DFT results

When HfSiP2Br2 (#6) (under 0.5 GPa pressure) is calculated with DFT-LDA (remark: doubtful: the gap is so narrow that the bands may be crossed or inverted), the theoretical smallest direct gap is 0.763 eV.

We ran GGA-PBEsol on Ga4Al2P5As (#25) (under 1 GPa pressure) and found that its theoretical smallest direct gap is 1.433 eV.

We ran HSE06@PBE on Rb2AgSb (Cmcm) (+1.6% biaxial strain in the (100) plane, other dimensions held) and found that its theoretical smallest direct gap is 1.855 eV.

When silver tantalate (#221) is calculated with HSE06@PBE, the theoretical smallest direct gap is 4.151 eV.

We ran r2SCAN0 on InGaAs2 (#156) (at the lattice parameters of InGaP2) and found that its theoretical smallest direct gap is 1.686 eV. As measured, Ga0.5In0.5As (alloy, F-43m) has a band gap of 0.72 eV (polycrystal, 300 K, direct, n = 5e16 to 2.5e18 cm-3, photoconductivity).

When YSc2In3N6 (#12) (-0.8% strain applied along the [010] axis) is calculated with WC, the theoretical smallest direct gap is 0.322 eV.

When rhombohedral barium metatitanate (#160) (-1.6% isotropic strain within the (0001) plane) is calculated with HSE, the theoretical smallest direct gap is 4.298 eV. In the lab, unstrained BaTiO3 (tetragonal, P4mm) shows a smallest direct gap of 3.05 eV (single crystal, 298 K, from k^2 extrapolation, optical absorption edge).

When Li2TaNbO6 (#38) (-0.75% isotropic strain within the (100) plane) is calculated with HSE06@PBE, the theoretical smallest direct gap is 5.440 eV.

We ran B3LYP on Sc2GaAlO6 (P-6m2) (-0.75% uniaxial strain along [1-100]) and found that its theoretical smallest direct gap is 5.516 eV.

We ran HSE on a sheet of aluminum chloride oxide and found that its theoretical smallest direct gap is 7.619 eV.

We ran GGA-PBEsol on Ba2SrTi3O9 (#99) ((001) plane strained biaxially by +2.4%, remaining dimensions unchanged) and found that its theoretical smallest direct gap is 2.136 eV.

We ran HSEsol on ScY2Al3N6 (#156) and found that its theoretical smallest direct gap is 3.530 eV.

We ran GGA-PBEsol on Ge2SeTe (Cm) and found that its theoretical smallest direct gap is 0.438 eV.

We ran PBEsol+D3(BJ) on wurtzite zinc telluride (#186) and found that its theoretical smallest direct gap is 1.184 eV. Experiment gives ZnTe (P63mc) a band gap of 2.3 eV (nanostructure, micro-photoluminescence of single nanowires at room temperature).

We ran DFT-LDA on MoSeTe (P-6m2) (+1.2% biaxial strain in the (0001) plane) and found that its theoretical smallest direct gap is 0.448 eV.

We ran GGA-PBE on Cs2SnICl5 (#107) (+1.5% isotropic strain within the (100) plane) and found that its theoretical smallest direct gap is 1.735 eV.